Calculated properties

| Formula | Space group | Case | Method | V/N [Å³ per atom] | measured |
|---|---|---|---|---|---|
| Ir3PtGa4 | P4/mmm | - | r²SCAN+SOC | 14 | - |
| MoSi2-type Ti2Pd | - | ε_biax = -1.5% in the (110) plane | DFT-r2SCAN | 16 | unstrained Ti2Pd (I4/mmm): volume = 16.00 Å³/atom (diffraction) |